Simulation summary

| crystal | symmetry | case | theory | remark | result | observed |
|---|---|---|---|---|---|---|
| tetragonal ordered Ta7W0.5Mo0.5 | #123 | neutral tantalum-site vacancy (site 1 of 5), supercell size: 32 atoms | PBEsol+DMFT | - | maximum PM-phase persistent d-shell moment 0.083 μ_B; largest equal-time local magnetic moment of any d shell 1.756 μ_B | - |
| Mn2FeMoO6 | R3 | - | HSE06 | doubtful | largest on-site spin moment 4.248 μ_B | ordered moment 4 μB (for Mn, 10 K, powder neutron diffraction) |
| hexagonal InGaO3 | P63/mmc | - | HSE06 | - | computed largest energy gap near the Fermi level 3.305 eV; computed HOMO-LUMO gap 3.305 eV | InGaO3 (β-Ga2O3 type, C2/m): band gap 3.3 eV (approximate) |
| CaLa2Ni4Ga2 | C2/m | - | MS-B86bl | - | density of states within about 0.2 eV of the Fermi energy 0.620 states/eV per atom | - |
| anti-CdCl2-type Cs2O(11-20) slab | - | 12.4 Å slab | PBE0@PBE | - | computed bandgap energy 2.75 eV | bulk Cs2O (R-3m): band gap 2.0 eV |
| Sr2Pd2Bi3 | C2/m | (100) surface, 15.9 Å film | r²SCAN | - | avg. NN distance rNN 2.898 Å; height difference between the highest and lowest nuclei in the film 13.96 Å; minimum nearest-neighbour distance 2.754 Å | - |
| Pt2Si3 | P63/mmc | Fe substituting for Si (6-fold site), 16.7% Fe | rMS-RPBEl | - | density of states within about 0.4 eV of the Fermi energy 0.370 states/eV per atom; DOS spin polarization near EF -0.91 %; net spin magnetization integrated over the cell 3.064 μ_B; largest on-site spin moment 3.128 μ_B | - |
| D019 Ti3Al | - | rhenium on the titanium site, 1 out of 18 | r²SCAN | - | unit-cell edge length a 5.756 Å; c-axis length 4.610 Å; avg. dopant–NN distance (12 neighbors) 2.830 Å; ΔV/V (per-atom volumes) -1.207 % | - |